formula & symmetry & case & method & remark & maximum zone-center phonon frequency (no LO-TO splitting) [cm^-1] & experiment \\
\hline
Al6N5Sb & R3 & - & PET-OMAD-S (machine-learned potential) & without LO-TO splitting & 677 & - \\
AuInTe2 & I-42d & - & GGA-PBEsol & without LO-TO splitting & 165 & - \\
Mn$_{2}$NiZn$_{3}$ intermetallic & P4/mmm, #123 & - & MACE-MPA-0 (machine-learned potential) & without LO-TO splitting & 241 & - \\
C$_{2}$H$_{6}$I$_{5}$SeTa & Cmc2$_{1}$, #36 & - & rVV10 & without LO-TO splitting & 3083 & - \\
Ru$_{2}$Ni$_{3}$ intermetallic & Immm, #71 & - & PET-OMat-S (machine-learned potential) & without LO-TO splitting & 248 & - \\
C$_{23}$H$_{11}$F$_{5}$O$_{2}$S$_{2}$ & P-1, #2 & under 1 GPa pressure & rVV10 & without LO-TO splitting & 3194 & - \\
yttrium rhodium phosphide (YRhP) & I4$_{1}$md, #109 & - & PET-OMat-S (machine-learned potential) & without LO-TO splitting & 368 & - \\
C$_{2}$H$_{3}$N & P2$_{1}$/c, #14 & under 3 GPa pressure & r²SCAN+D3(BJ) & without LO-TO splitting & 3154 & C2H3N (P21/c) at ambient pressure: highest zone-centre phonon = 3000 cm⁻¹ (81 K, infrared transmission) \\
C6H2F4O2 & P21/c & - & r²SCAN+D3(BJ) & without LO-TO splitting & 3447 & - \\
C$_{10}$H$_{18}$Br$_{2}$N$_{4}$S$_{2}$Sn & P-1, #2 & under 2 GPa pressure & rVV10 & without LO-TO splitting & 3300 & - \\
Mg$_{3}$Y$_{2}$LuN$_{3}$O$_{3}$ & C2/m, #12 & - & SevenNet-0 (machine-learned potential) & without LO-TO splitting & 558 & - \\
platinum germanide (Pt$_{5}$Ge) & C2/m, #12 & - & MACE-MPA-0 (machine-learned potential) & without LO-TO splitting & 223 & - \\